Nb3V2N6 (space group No. 193) / DFT (PBEsol) / B0 275 GPa
Fe4CoB3 (space group No. 140) / DFT (PBEsol) / B0 265 GPa
LiNbFeAl (space group No. 216) / r2SCAN meta-GGA / B0 122 GPa
Ti2WB2C2 (space group No. 187) / r2SCAN meta-GGA / B0 290 GPa
WReSi (space group No. 62) / r2SCAN meta-GGA / B0 294 GPa
ordered CuIn0.5Ga0.5S2 (space group No. 121) / r2SCAN meta-GGA / B0 80 GPa
AgSbSe (space group P-1) / r2SCAN+rVV10 / B0 26 GPa
Mn2Ge (space group Fm-3m) / r2SCAN meta-GGA / B0 71 GPa
Ni3CuGe3Si (space group Pm) / r2SCAN+rVV10 / B0 139 GPa
Y3Fe4Ni2Ge6 (space group No. 139) / r2SCAN meta-GGA / B0 117 GPa
La4Ni3O10 (space group I4/mmm) / r2SCAN meta-GGA / B0 183 GPa; vs experimental value: La4Ni3O10 (monoclinic trilayer Ruddlesden-Popper, P21/c): bulk modulus = 188 GPa (powder, 300 K, high-pressure synchrotron XRD)
MnAlSi (space group I4mm) / r2SCAN meta-GGA / B0 188 GPa